DFT results

* rutile SnO2 in P42/mnm, -4.5% uniaxial strain along [110]: rigid-ion Morse (force field) volume 11.6 Å³/atom [lab value: unstrained SnO2 (P42/mnm): volume = 11.92 Å³/atom (diffraction)]